According to r2SCAN meta-GGA, Cd3Be2S5 (Imm2) has an isotropic aggregate VS of 2.611 km/s and a Debye temperature from elastic wave velocities of 318.8 K.

According to MACE-MPA-0+D3(BJ) (machine-learned potential), trigonal SiSe2 (P-3m1, No. 164) has a mean atomic volume of 20.7 A^3/atom. When SiSe2 (Ibam) is measured, the volume is 28.28 Å³/atom (diffraction).

At the SevenNet-0 (machine-learned potential) level, orthorhombic TiSe (Pnma, No. 62) (-1.2% (001) biaxial strain) shows a mean atomic volume of 17.4 A^3/atom. In the lab, unstrained TiSe (Pnma) shows a volume of 17.56 Å³/atom (diffraction).

At the HSE06 hybrid DFT level, TmCsTe2 (R-3m) (on the lattice of TmTlTe2) (remark: doubtful) shows a computed band gap Eg of 1.54 eV.

At the DFT-LDA level, MgPd2Zn (Fm-3m) shows an electronic DOS in a window of about ±0.2 eV centered on the Fermi energy of 0.406 states/eV per atom and a mean Fermi speed of 7.325 10⁵ m/s.

At the r2SCAN-L level, trigonal Cu7Si2 (P-3m1, No. 164) (at 12 GPa) shows a computed band gap Eg of 0.00 eV.

At the OFR2 level, orthorhombic K2PdS2 (Cmc21, No. 36) shows a mean atomic volume of 24.2 A^3/atom.

At the r2SCAN meta-GGA level, tetragonal Nb2CoIrNi8 (P-4m2, No. 115) (remark: doubtful: two programs disagree under PBEsol) shows an electronic DOS in a window of about ±0.4 eV centered on the Fermi energy of 0.759 states/eV per atom.

According to MS-PBEl, tetragonal LaMn2GeSi (I4mm, No. 107) (+1.5% (001) biaxial strain) has a mean atomic volume of 17.9 A^3/atom.

At the PET-OMat-S+D3(BJ) (machine-learned potential) level, monoclinic C7H12Cl6N6O6 (C2, No. 5) (at 2 GPa) shows a min. optical phonon freq. at Γ (imag. as negative) of 36.48 cm^-1.

At the r2SCAN meta-GGA level, cubic CrS2 (Fd-3m, No. 227) shows a net spin moment of 0.71 μB/atom.

At the vdW-DF-C09 level, rhombohedral Mg3Hg2STe4 (R3m, No. 160) shows a computed Eg^dir of 0.509 eV.

According to DFT-LDA, ReB3 (R-3m) (+3% biaxial strain in the (0001) plane) has an electronic DOS in a window of about ±0.2 eV centered on the Fermi energy of 0.364 states/eV per atom.

At the r2SCAN meta-GGA level, tetragonal Y2MnZn4Ga3 (P-4m2, No. 115) shows a single-crystal elastic constant C13 of 62.10 GPa, a single-crystal elastic constant C33 of 140.3 GPa, a single-crystal elastic constant C44 of 55.02 GPa, a maximum local spin moment of 4.044 μ_B, a Poisson's ratio (Hill) of 0.257 and a vL (polycrystal) of 4.848 km/s.

According to GAM, Co3CuTi2 (P3m1) (at 4.5 GPa) has a net spin moment of 0.76 μB/atom.

According to rVV10, rhombohedral Sb2SSe2 (R3m, No. 160) (remark: doubtful: the gap is so narrow that the bands may be inverted) has an electron band mass of 0.34 m_e.

According to DFT-LDA, Ga3Al5N8 (Pm) (Pm order with 50% unlike pairs) (remark: doubtful: it includes the strain energy of another functional's geometry) has an enthalpy of formation of -1.41 eV per atom.

According to rev-vdW-DF2, monoclinic CuV2S6 (C2/m, No. 12) has an average Cu-site bond length (6 nearest neighbors) of 2.440 angstrom.

According to DFT (PBEsol), Ta11W (Cmmm) (+4.5% biaxial strain in the (001) plane) has a mean atomic volume of 18.0 A^3/atom.

At the r2SCAN meta-GGA level, tetragonal V5Al4 (I4/mmm, No. 139) (-1% (110) biaxial strain) shows a unit-cell edge length a of 8.661 angstrom, a cell length c of 3.342 angstrom, a ρ of 4.804 g cm⁻³, an average nearest-neighbor distance ⟨dNN⟩ of 2.576 angstrom, a shortest V nearest-neighbour distance of 2.546 angstrom and a longest V bond length in the first coordination shell of 2.968 angstrom.

At the r2SCAN meta-GGA level, orthorhombic Mn2AlGaGe2 (Imma, No. 74) (ferromagnetic (110) sheets with alternating magnetization) shows a net spin moment of 0.00 μB/atom.

According to AM05, monoclinic RhCu5 (C2/m, No. 12) has an electronic DOS in a window of about ±0.2 eV centered on the Fermi energy of 0.505 states/eV per atom.

According to PET-OMAD-S (machine-learned potential), In2Ga2Te3S (Cmmm) has an enthalpy of formation of -0.32 eV per atom.

According to r2SCAN+D3(BJ), C22H19NOSe (P1) (at 2 GPa) has a min. optical phonon freq. at Γ (imag. as negative) of 43.96 cm^-1.

At the DFT (PBEsol) level, rhombohedral SnZn4Se2Te3 (R3m, No. 160) shows a mean atomic volume of 25.1 A^3/atom.

According to MACE-MPA-0 (machine-learned potential), Pd6Pt (C2/m) has a Hill-averaged shear modulus GH of 51.10 GPa, an aggregate Young's modulus Y (VRH) of 138.5 GPa, a Poisson's ratio (Hill) of 0.355, a vL (polycrystal) of 4.213 km/s, an isotropic aggregate VS of 1.999 km/s and a Debye temperature from elastic wave velocities of 268.8 K.

At the DFT (PBEsol) level, orthorhombic ZrCoSi (Pnma, No. 62) (-3% (100) biaxial strain) shows a mean atomic volume of 13.9 A^3/atom.

According to DFT (PBEsol), rhombohedral CaBi2GeO6 (R3, No. 146) has a median optical transition energy of 5.854 eV.

At the r2SCANh level, monoclinic Y2ZnSnO6 (C2/m, No. 12) (using the Y2ZnPtO6 cell parameters) shows a computed band gap Eg of 4.48 eV.

According to r2SCAN meta-GGA, tetragonal Ba2CdN2 (I4/mmm, No. 139) has a mean atomic volume of 24.1 A^3/atom.

At the AM05 level, tetragonal Hf2TaWCr8 (P-4m2, No. 115) shows an enthalpy of formation of -0.07 eV per atom.

According to SCAN, stishovite (SiO2) (P42/mnm) has a computed Eg^dir of 6.316 eV. Experiment gives SiO2 (P42/mnm) an optical gap of 8.75 eV (single crystal, 290 K, optical absorption threshold).